{"formula": "NaCdIr2O6", "sg": "C2/m, monoclinic", "xc": "r²SCAN", "mean atomic volume [A^3/atom]": 14.3}
{"formula": "Sr2FeH6", "sg": "Fm-3m, cubic", "xc": "HSE06", "computed electronic band gap [eV]": 3.73}
{"formula": "Rb3As7", "sg": "P21", "xc": "r2SCAN+rVV10", "volumetric mass density [g cm⁻³]": 3.91, "energy above the convex hull of competing phases [meV/atom]": 32, "atomisation energy per atom [eV/atom]": 2.82}
{"formula": "Zr2CrH6", "sg": "I4/mmm, tetragonal", "xc": "r²SCAN", "computed electronic band gap [eV]": 0.00}
{"formula": "SrGa2Bi2", "sg": "P63/mmc, hexagonal", "xc": "r²SCAN", "mean atomic volume [A^3/atom]": 31.7}
{"formula": "Ba4ZrSnO8", "sg": "Cmmm, orthorhombic", "xc": "derived from the RPA on the volume (on PBEsol's orbitals)", "theoretical density from the RPA equilibrium volume [g cm⁻³]": 6.34}
{"formula": "Fe2IrTcO8", "sg": "P2, monoclinic", "xc": "r²SCAN", "net magnetic moment μ [μB/atom]": 0.00}
{"formula": "NaCaTiOsO6", "sg": "P21", "xc": "r2SCAN+U", "mean atomic volume [A^3/atom]": 11.1}
{"formula": "CsFeO2", "sg": "Ima2, orthorhombic", "xc": "r2SCAN+U+rVV10", "largest atomic magnetic moment [μ_B]": 3.66, "Js [T]": 0.00, "E(lowest non-FM order) − E(FM) [meV per magnetic atom]": -354, "experiment": "CsFeO2 (Pbca): ordered moment 3.9 μB (for Fe, neutron powder diffraction)"}
{"formula": "NiAl2GeO6", "sg": "R3, rhombohedral", "xc": "r2SCAN+U", "remark": "the magnetic order is undecided", "largest atomic magnetic moment [μ_B]": 1.68, "Js [T]": 0.00, "E(lowest non-FM order) − E(FM) [meV per magnetic atom]": -0.4}
{"formula": "LaSnSbP", "sg": "P4/nmm", "xc": "PBE", "net magnetic moment μ [μB/atom]": 0.00}
{"formula": "KCrVO6", "sg": "P-1", "xc": "PBEsol", "volumetric mass density [g cm⁻³]": 3.08}
{"formula": "Fe2HfO4", "sg": "I41/a, tetragonal", "xc": "r²SCAN", "net magnetic moment μ [μB/atom]": 0.00}
{"formula": "CdFeOCl3", "sg": "P2/m, monoclinic", "xc": "r2SCAN+U", "net magnetic moment μ [μB/atom]": 0.00}
{"formula": "hafnium pyroarsenate (HfAs2O7)", "sg": "R-3, rhombohedral", "xc": "HSE06", "mean atomic volume [A^3/atom]": 17.4}
{"formula": "γ-MnO(OH)", "sg": "P21/c", "xc": "r2SCAN+U", "largest atomic magnetic moment [μ_B]": 3.31, "Js [T]": 0.00, "E(lowest non-FM order) − E(FM) [meV per magnetic atom]": -7}
{"formula": "chromium oxyhydroxide (CrO2H)", "sg": "R-3m, rhombohedral", "xc": "r²SCAN", "volumetric mass density [g cm⁻³]": 4.18, "energy above the convex hull of competing phases [meV/atom]": 15, "atomisation energy per atom [eV/atom]": 4.79, "experiment": "CrO2H (bracewellite, Pnma): density 4.47 g/cm³ (single crystal)"}
{"formula": "Ta3OsAs", "sg": "P213", "xc": "a learned potential, which relaxed it where DFT didn't", "volume after relaxation with a machine-learning potential only [A^3/atom]": 16.22, "ML-potential formation energy at its own relaxed geometry [eV/atom]": -0.219, "distance to the convex hull for the structure optimised solely with a machine-learnt potential [meV/atom]": 262}
{"formula": "Rb2MnCl5", "sg": "P4/mmm", "xc": "r2SCAN+U+rVV10", "volumetric mass density [g cm⁻³]": 2.84}
{"formula": "strontium magnesium fluoride (SrMgF4)", "sg": "Cmc21, orthorhombic", "xc": "r²SCAN", "net magnetic moment μ [μB/atom]": 0.00}
{"formula": "L12 NiPt3", "xc": "r²SCAN", "formation energy [eV/atom]": -0.09}
{"formula": "CuSeCN", "sg": "P63mc", "xc": "r²SCAN", "volumetric mass density [g cm⁻³]": 3.58, "energy above the convex hull of competing phases [meV/atom]": 355, "atomisation energy per atom [eV/atom]": 4.45}
{"formula": "KYGeS4", "sg": "P21, monoclinic", "xc": "an optimally tuned hybrid with spin-orbit coupling", "computed electronic band gap [eV]": 4.29, "experiment": "band gap 3.15 eV"}
{"formula": "K2OsI6", "sg": "P21/c", "xc": "PBE", "volumetric mass density [g cm⁻³]": 4.64, "energy above the convex hull of competing phases [meV/atom]": 95, "atomisation energy per atom [eV/atom]": 2.59, "Fermi-level density of states [per eV per atom]": 0.77}